Computed values

monoclinic IrSi in P2₁/c, (100)-oriented surface, slab thickness = 16.8 Å
functional: HSE06 hybrid DFT
work function: 5.1 eV
experimental value: IrSi (Pnma): work function 5.08 eV (photoemission in UHV)

PtTa₂Se₆, neutral vacancy on the Ta sublattice (V_Ta) in a sheet, supercell size: 27 atoms
functional: BEEF-vdW
remark: doubtful
work function: 5.3 eV

Ti2TaBi in P4/mmm, (110) surface, 12.3 Å film
functional: vdW-DF3-opt1
work function: 4.3 eV

orthorhombic Nb₅Al in Cmmm, (010)-oriented surface, slab thickness = 20.4 Å
functional: r²SCAN+SOC
work function: 4.8 eV

NiAu, (001) film, about 14 Å thick, with Cu for the outermost Au
functional: HSE06 hybrid DFT
remark: doubtful
work function: 4.0 eV

Ga₆Se₅S, neutral vacancy on the Ga sublattice (V_Ga) (site 1 of 6) in a sheet, supercell size: 36 atoms
functional: r²SCAN+D3(BJ)-ATM
remark: doubtful
work function: 6.0 eV

MnAsSe4, neutral Se-on-As antisite in a sheet, 36-atom cell
functional: HSE06 hybrid DFT
work function: 5.5 eV

monoclinic Sc₄AuSe₃ in P2/c, (010)-oriented surface, slab thickness = 7.7 Å
functional: HLE17
work function: 3.8 eV

CaMg5Pt6 in Cmmm, (010) surface, 19.1 Å film
functional: HSE03
work function: 4.0 eV

CuZnTe2 in P3m1, (11-20) surface, 4.1 Å film
functional: r2SCAN meta-GGA
work function: 5.5 eV

orthorhombic Nb₃Mo₂Ru in Cmmm, (010)-oriented surface, slab thickness = 20.2 Å
functional: r2SCAN meta-GGA
work function: 4.4 eV

tetragonal Fe₅Co₄Ni in P4/m, (110)-oriented surface, slab thickness = 8.8 Å
functional: HSE06 hybrid DFT
work function: 4.0 eV

Au₂Ag₃Zn₆, thin (001)-oriented layer, ≈10-Å-thick layer, indices in the ordered crystal's lattice basis
functional: HISS
remark: doubtful
work function: 4.6 eV

Sc₃Ru₂Co, thin (110)-oriented layer, ~9 Å thick ({110} of the parent cubic lattice)
functional: HSE06 hybrid DFT
work function: 3.9 eV

GdPt2In, (10-10) film, about 8 Å thick, with Dy for the outermost Gd
functional: DFT (PBEsol)
work function: 3.9 eV

In3Ga2Te5 in I4/mmm, (001) surface, 15.0 Å film
functional: r2SCAN meta-GGA
work function: 4.6 eV

tetragonal YNi₂Sb₂ in P4/nmm, (100)-oriented surface, slab thickness = 8.7 Å
functional: DFT-LDA
work function: 4.4 eV

tetragonal Mg₃Zn₂In in P4/mmm, (110)-oriented surface, slab thickness = 9.2 Å
functional: MS-B86bl
work function: 3.7 eV

monoclinic Ba₄Sr₃Ca₂ in C2/m, (010)-oriented surface, slab thickness = 13.3 Å
functional: optB88-vdW
work function: 2.7 eV

rhombohedral Fe₆Ga in R3̄m, (0001)-oriented surface, slab thickness = 11.4 Å
functional: HSE06 hybrid DFT
remark: doubtful: the k-mesh, or the interpolation on it, may be too coarse
work function: 3.6 eV

Mg2Zn2Al, (100) film, about 13 Å thick (on the ordered crystal's own axes), with In for the outermost Mg
functional: r2SCAN meta-GGA
work function: 4.3 eV

Sc₂S₂BrI, neutral vacancy on the Sc sublattice (V_Sc) (next to 2 I and 4 S) in a sheet, supercell size: 36 atoms
functional: r2SCAN meta-GGA
remark: doubtful
work function: 6.5 eV

tetragonal Fe₅Co₃PtNi in P4mm, (110)-oriented surface, slab thickness = 5.8 Å
functional: HSEsol
work function: 4.9 eV

tetragonal Zr₂AuAg in I4/mmm, (100)-oriented surface, slab thickness = 4.2 Å
functional: mTASK
work function: 2.8 eV

tetragonal TaRuAu in I4mm, (110)-oriented surface, slab thickness = 11.7 Å
functional: WC
work function: 4.9 eV

La3Ni2N3P2 in I4/mmm, (100) surface, 3.8 Å film
functional: r2SCAN meta-GGA
work function: 2.5 eV

Ru4CuAl5 in P4/m, (110) surface, 9.3 Å film
functional: DFT (PBEsol)
work function: 4.4 eV

rhombohedral BaPdAg₂ in R3̄m, (101̄0)-oriented surface, slab thickness = 8.0 Å
functional: DFT-LDA
remark: doubtful: the cells may differ in a second way, such as a distortion that only some of them made, so their differences needn't come from the stated change
work function: 3.6 eV

TiTa4Mo5 in P4/mmm, (110) surface, 4.5 Å film
functional: DFT (PBEsol)
work function: 4.6 eV

Pd5Au4Ag2 in P-1, (010) surface, 9.6 Å film
functional: HSEsol
work function: 5.1 eV

V2Mo2C3 in C2/m, (001) surface, 10.2 Å film
functional: r2SCAN meta-GGA
work function: 3.6 eV

cubic ScIrCoSn in F4̄3m, (110)-oriented surface, slab thickness = 8.9 Å
functional: r2SCAN meta-GGA
work function: 4.0 eV